Calculations on Mg_Si in quartz (SiO2) (No. 154) (1 in every 9 substituted) with HSE06 yield an average distance from the impurity site to the 4 nearest atoms of 1.911 Å and a change in cell volume per atom of 7.388 %. Calculations on Ge_Pb (14-fold site) in Li8 Pb3 (No. 12) (1 in every 9 substituted) with OFR2 yield an average DOS within approximately ±0.4 eV of the Fermi level of 0.235 states/eV per atom. With MS-PBEl, we obtain for Sc2IrInO8 (Cmmm) an average DOS within approximately ±0.4 eV of the Fermi level of 0.424 states/eV per atom. With r²SCAN+rVV10, we obtain for Bi_Pd in Pd1 S3 Si1 (No. 12) (1 in every 6 substituted) a unit cell dimension b of 3.437 Å, a c lattice constant of 9.147 Å, an average distance from the impurity site to the 4 nearest atoms of 2.693 Å and a change in cell volume per atom of 2.436 %. Calculations on Co1 Ni2 Pd3 Ti6 (No. 65) with r2SCAN yield a computed VBM–CBM gap of 0.00 eV. Calculations on a (11-20)-oriented surface of Li2 N2 U1 (No. 164) (6.9 Å thin film) with r2SCAN (remark: doubtful: it includes the strain energy of another functional's geometry) yield a surface energy of 1.14 J m-2. With PBEsol, we obtain for Ag_Cu in Cu1 Hf4 Rh1 (No. 123) (1 in every 4 substituted) a substitution energy of 0.18 eV. Calculations on Ag2 Au2 Bi1 Sn1 (No. 107) with HSE06 (remark: doubtful: it includes the strain energy of another functional's geometry) yield a formation energy from the elements of -0.04 eV atom⁻¹. With r2SCAN, we obtain for Ga substituting for Au in BaCa2Au2 (I4/mmm) (1 in 10) a substitution energy of 0.91 eV. Calculations on Sr substituting for Y in orthorhombic LaYO3 (Pnma) (1 in 8) with HSE06 (remark: doubtful: the run may have ended in a false, metastable or unconverged electronic or spin state) yield a largest single-site spin moment (m_max) of 0.202 Bohr magnetons. Calculations on Hg1 Mg1 Se4 Zn2 (No. 121) with PBEsol yield an average electron effective mass of 0.09 m0. Calculations on Li substituting for Mg in Mg2Pd3Sn3 (P63/mcm) (1 in 8) with r²SCAN+SOC (remark: doubtful: it includes the strain energy of another functional's geometry) yield a substitution energy of -0.24 eV. Calculations on a (10-10)-oriented surface of trigonal Li2ZrF6 (12.9 Å thin film) with PBEsol yield a computed VBM–CBM gap of 6.81 eV. With HSE06, we obtain for Se_S in a sheet of S2 Zr1 (3.12% Se doping) an ionization potential of 7.06 eV. Calculations on Mg2 O8 Sr1 V2 (No. 160) with MGGAC (remark: doubtful) yield a direction-averaged hole mass m_h (harmonic mean) of 2.067 m0. With HSE06, we obtain for P4 Rh4 S1 Se3 (No. 146) a formation energy from the elements of -0.89 eV atom⁻¹. With LDA, we obtain for a (0 1 0)-oriented surface of Au1 Cs1 Se1 Te2 (No. 15) (13.2 Å thin film) (remark: doubtful: it includes the strain energy of another functional's geometry) a surface energy of 0.17 J m-2. Calculations on a (1 0 0)-oriented surface of Au1 Cu2 Zn1 (No. 139) (5.6 Å thin film) with PBEsol yield an E_vac − E_F of 4.67 eV. With PBEsol, we obtain for a (1 1 0)-oriented surface of Al1 Au1 Ti1 (No. 216) (12.8 Å thin film) a surface energy of 1.96 J m-2. Calculations on Ga_Si (10-fold site) in Au1 Co2 Si4 (No. 166) (1 in every 16 substituted) with PBEsol yield a substitution energy of 0.86 eV. With PBEsol, we obtain for neutral V_N (site 1 of 3) in C1 N6 Zr7 (No. 12) (42-site supercell) an average DOS within approximately ±0.4 eV of the Fermi level of 0.316 states/eV per atom. With r2SCAN, we obtain for C_B (site 6 of 8) in B8 Co3 Fe5 (No. 25) (12.5% C doping) an average DOS within approximately ±0.4 eV of the Fermi level of 0.542 states/eV per atom, a degree of spin polarisation around E_F of -17.65 %, a net spin magnetisation per cell of 5.104 Bohr magnetons and a largest single-site spin moment (m_max) of 1.679 Bohr magnetons. Calculations on Ru8Si3Ge (Pm) with PET-OMat-S (machine-learned potential) yield a bulk modulus B_0 of 249 GPa. With r²SCAN+SOC, we obtain for Ta_Y (14-fold site) in In2 Ni1 Y6 (No. 189) (1 in every 18 substituted) an average DOS within approximately ±0.4 eV of the Fermi level of 1.132 states/eV per atom. With vdW-DF-C09, we obtain for a (1 0 0)-oriented surface of Co1 La1 O1 P1 (No. 129) (7.8 Å thin film) a computed VBM–CBM gap of 0.00 eV. Experimentally, bulk Co1 La1 O1 P1 (P4/nmm) has a band gap of 0 eV (metallic, no gap). With HSE06, we obtain for a (1 0 0)-oriented surface of Pd5 Sn1 (No. 12) (8.3 Å thin film) an average DOS within approximately ±0.2 eV of the Fermi level of 0.476 states/eV per atom. With HSE06, we obtain for neutral V_Y in Li1 S2 Y1 (No. 141) (32-site supercell) (remark: doubtful) a net spin magnetisation per cell of 3 Bohr magnetons. Calculations on a (100) slab of Al3 Ta2 (thickness t ≈ 9 Å) with PBEsol yield a lattice constant a of 5.293 Å, a unit cell dimension b of 7.091 Å, a mean NN distance of 2.652 Å and a vertical height h between the lowest and highest atoms of 8.407 Å. Calculations on Ag1 Au1 Sc1 Y1 (No. 99) with r2SCAN yield a formation energy from the elements of -0.61 eV atom⁻¹. With AM05, we obtain for neutral Si_Ni (site 3 of 3) in Ca2 In1 Ni4 Si3 (No. 115) (30-site supercell) an average DOS within approximately ±0.4 eV of the Fermi level of 0.532 states/eV per atom. With r2SCAN, we obtain for Ag2CuAl5 (Cmmm) an average DOS within approximately ±0.4 eV of the Fermi level of 0.341 states/eV per atom. With HSE06, we obtain for NbCrTe5 (P21/m) a computed VBM–CBM gap of 0.00 eV.